ScBSO2 [No. 9] was studied in r2SCAN meta-GGA (remark: doubtful: the cell and its end members may not have kept one structure), where its energy of mixing from ScBO3 and ScBS3 in the R-3c structure equals 46.71 meV/atom.
Within PBE+D3(BJ), a neutral vacant Te site (Va_Te) in ordered ZrSSe0.5Te0.5 [No. 156] (24-site supercell) is found to have a mean outward shift of the defect site's first shell of neighbours of 0.192 Å and a largest shift of a host atom of 0.357 Å.
Within DFT (PBEsol), AlGa3P4 [P-43m] is found to have a highest zone-centre vibration of the computed cell of 428.2 cm⁻¹ and an energy of mixing from AlP and GaP in the F-43m structure of 1.985 meV/atom.
Within r2SCAN meta-GGA, ordered Mg0.2Cd0.8Se0.4Te0.6(100) surface [No. 119] (d_slab = 9.0 Å) is found to have an ionization potential of 5.6 eV.
Within rev-vdW-DF2, substitutional S on the As site (S_As) (next to 2 Cd and 2 Sb) in Cd2SbTaAs4 [No. 25] (1-in-16 replacement) (remark: doubtful: it includes the strain energy of another functional's geometry) is found to have a substitution energy of -0.7 eV.
Within DFT (PBEsol), a neutral vacant O site (Va_O) (next to 4 Cu) in Ag3Cu5O4 [No. 8] (24-atom supercell, referenced to the pure elements) (remark: doubtful) is found to have a formation energy of 2.6 eV.
Hf2S [No. 194] was studied in DFT (PBE), where its lattice constant a equals 3.383 Å, its lattice constant c equals 11.79 Å, its density equals 11.06 g/cm³, its mean distance to the nearest neighbour equals 2.628 Å and its shortest distance between two atoms equals 2.628 Å. Experimentally, Hf2S (P63/mmc) has a = 3.37, c = 11.79 Å (X-ray diffraction) and a density of 11 g/cm³ (x-ray).
Within DFT (PBE), a neutral vacant O site (Va_O) (site 4 of 8) in ordered Hf0.5Zr0.5SiO4 [No. 6] (24-atom supercell, referenced to the pure elements) is found to have a formation energy of 5.6 eV.
Within DFT-LDA, TaN [I41md] is found to have a computed band gap of 0.5 eV. Experiment gives TaN (ε, hexagonal, P-62m) a band gap of 0 eV (a metal, no gap).
Within AM05, a neutral Sb vacancy in Na2Mn2AsSb [P4mm] (24-atom cell, from the pure elements) (remark: doubtful: it includes the strain energy of another functional's geometry) is found to have a formation energy of 2.9 eV.
Within DFT (PBEsol), Ni at a substitutional site (Ni_Mn) in Mn [No. 225] (1-in-27 replacement) (remark: doubtful) is found to have a lattice constant a of 3.459 Å, a mean distance from the doped site to its 12 nearest neighbours of 2.457 Å and a change in volume per atom of -0.026 %.
Sn2PbS2Se [No. 63] was studied in MACE-MPA-0 (machine-learned potential), where its volume equals 27 Å³/atom.
Within LDA (VWN), the (110) surface of Ta [Im-3m] (11.6 Å film) (remark: doubtful: it includes the strain energy of another functional's geometry) is found to have a surface energy of 2.7 J/m2. Experimentally, Ta (Im-3m) has a mean surface energy of 2.5 J/m² (solid-vapor, at the melting point).
Neutral Sn on the Na site (Sn_Na) in NaSnP [No. 186] (24-atom supercell, referenced to the pure elements) was studied in DFT-LDA, where its formation energy equals 1.5 eV.
rutile GeO2(100) surface [No. 136] (d_slab = 4.4 Å) was studied in PBE+D3(BJ), where its electron affinity equals 6.4 eV.
Within DFT (PBE), substitutional Zr on the Cr site (Zr_Cr) in CrH2 [No. 225] (1-in-8 replacement) (remark: not the ground state) is found to have a lattice constant a of 4.210 Å, a mean distance from the doped site to its 8 nearest neighbours of 2.015 Å and a change in volume per atom of 7.362 %.
Within PW91, LaSi2TaO8(100) surface [No. 119] (d_slab = 6.9 Å) (remark: doubtful: it includes the strain energy of another functional's geometry) is found to have a surface energy of 0.5 J/m2.
Within DFT (PBEsol), IrPt [No. 123] (remark: doubtful: it includes the strain energy of another functional's geometry) is found to have an energy of mixing from Pt and Ir in the Fm-3m structure of 119.9 meV/atom.
Substitutional Nb on the Ti site (Nb_Ti) in a sheet of CdTiCl6 (1-in-4 replacement) was studied in DFT (PBEsol), where its electron affinity equals 5.6 eV.
Fe2As(001) surface [No. 129] (d_slab = 17.3 Å) was studied in revPBE, where its work function equals 3.7 eV.
Within HSE06@PBE, a two-dimensional crystal of InS [No. 194] (layer number N = 1) is found to have an electron affinity of 4.2 eV.
Sr2TiSnO6 [No. 123] was studied in DFT (PBE), where its volume equals 13 Å³/atom.
Within DFT-LDA, substitutional Fe on the Co site (Fe_Co) in CoPtSi4 [No. 123] (1-in-4 replacement) is found to have a density of states within about 0.4 eV of the Fermi level of 0.262 states/eV per atom.
Within DFT (PBEsol), LuAlTa2O8 [No. 71] is found to have a volume of 12 Å³/atom.
Within optB88-vdW, the (11-20) surface of Pb4SnTe5 [R-3m] (9.1 Å film) (remark: doubtful: it includes the strain energy of another functional's geometry) is found to have a surface energy of 0.4 J/m2.
Neutral H in an interstitial position (H_i) in bcc Rb (32-site supercell) was studied in WC, where its density of states within about 0.4 eV of the Fermi level equals 0.629 states/eV per atom.
The (010) surface of Al5InAs6 [Cm] (18.3 Å film) was studied in DFT (PBEsol), where its surface energy equals 0.8 J/m2.
Within DFT (PBEsol), substitutional Ta on the Zr site (Ta_Zr) (site 2 of 2) in HfZr2MoB8 [No. 47] (x_Ta = 12.5%) is found to have a lattice constant a of 3.123 Å, a lattice constant b of 5.389 Å, a lattice constant c of 6.786 Å, a mean distance from the doped site to its 12 nearest neighbours of 2.492 Å and a change in volume per atom of -0.724 %.
The (110) surface of LiBiI4 [Imma] (9.4 Å film) was studied in HSE06 hybrid DFT (remark: doubtful: differences from other cells or methods may come from unequal k-meshes, smearings or other settings), where its computed smallest direct gap equals 2.677 eV.
The (110) surface of TaV4 [C2/m] (12.2 Å film) was studied in DFT (PBEsol), where its work function equals 4.4 eV.
A neutral Te interstitial in WMoTe4 [P-6m2] (under -1.5% of biaxial strain in the (0001) plane, 24-atom cell) was studied in DFT (PBE), where its computed gap between filled and empty levels equals 0.000 eV.
Within DFT-LDA, L12 TiNi3(111) surface [No. 221] (d_slab = 6.2 Å) is found to have a work function of 5.2 eV.